Calculated properties

ZnMgGe3O8 in Cm, monoclinic, neutral germanium vacancy (V_Ge) (site 1 of 2), supercell of 26 atoms
functional: HSE06
calculated max. energy gap near EF: 2.682 eV
calculated HOMO-LUMO gap: 1.388 eV
total spin moment per cell: 4 Bohr magnetons
largest single-site spin moment (m_max): 0.662 Bohr magnetons

delafossite CuGaO2 in R-3m, Mn substituting for Cu, 7.69% Mn
functional: PBEsol
calculated max. energy gap near EF: 0.384 eV
calculated HOMO-LUMO gap: 0.000 eV
measured: undoped CuGaO2 (R-3m): band gap = 2.55 eV (powder, optical absorption)

InRuBa2O6 in Fm-3m, cubic, chlorine atom occupying an oxygen lattice site (Cl_O), 1 out of 18
functional: HSE06
remark: not the ground state; doubtful
calculated max. energy gap near EF: 1.425 eV

Bi2OS2 in P4/nmm, Sb substituting for Bi (4-fold site), 5% Sb
functional: DD-RSH-CAM
remark: doubtful
calculated max. energy gap near EF: 1.249 eV
calculated HOMO-LUMO gap: 1.249 eV
measured: undoped Bi2OS2 (tetragonal layered, CeOBiS2 type, P4/nmm): band gap = 0.99 eV (powder, diffuse reflectance)

barium zinc oxysulfide (BaZnOS) in Pca21, orthorhombic, neutral sulfur self-interstitial (S_i), supercell of 32 atoms
functional: HSE06
calculated max. energy gap near EF: 3.239 eV
calculated HOMO-LUMO gap: 3.239 eV
measured: undoped BaZnOS (Cmcm): optical gap = 3.9 eV (give or take 0.3, at an unstated temperature, by diffuse-reflectance spectroscopy)

Ag3CuIn4Te8 in P-4, Zr substituting for In (site 2 of 3), 1 in 8
functional: DSH
calculated max. energy gap near EF: 0.706 eV
calculated HOMO-LUMO gap: 0.557 eV
total spin moment per cell: 1 Bohr magnetons
largest single-site spin moment (m_max): 0.615 Bohr magnetons

HSbS2 in P-1
functional: rVV10
calculated max. energy gap near EF: 1.200 eV
calculated HOMO-LUMO gap: 1.200 eV

AlIn5P5As in Cm, monoclinic
functional: HISS+SOC
calculated max. energy gap near EF: 1.845 eV
calculated HOMO-LUMO gap: 1.845 eV

AlSb in F-43m, V substituting for Al, 1 in 16
functional: GW (G0W0@r2SCAN)
calculated max. energy gap near EF: 1.117 eV
calculated HOMO-LUMO gap: 1.117 eV
measured: undoped AlSb (cubic, F-43m): band gap = 1.62 eV (298 K)

AlGa7P7As in Cm, monoclinic, nitrogen atom occupying a phosphorus lattice site (N_P) (site 1 of 7), 1 out of 14
functional: HSE06
calculated max. energy gap near EF: 1.176 eV
calculated HOMO-LUMO gap: 1.176 eV

chalcopyrite zinc silicon arsenide in I-42d, tetragonal, nickel atom occupying a silicon lattice site (Ni_Si), 1 out of 10
functional: HSE06
calculated max. energy gap near EF: 1.019 eV
calculated HOMO-LUMO gap: 0.000 eV
measured: undoped ZnSiAs2 (chalcopyrite, I-42d): band gap = 1.7 eV (298 K)

ilmenite lithium niobate, lanthanum atom occupying a niobium lattice site (La_Nb), 1 out of 8
functional: DD-RSH-CAM
calculated max. energy gap near EF: 6.300 eV
calculated HOMO-LUMO gap: 6.300 eV
measured: undoped LiNbO3 (R3c): band gap = 3.97 eV (optical absorption edge)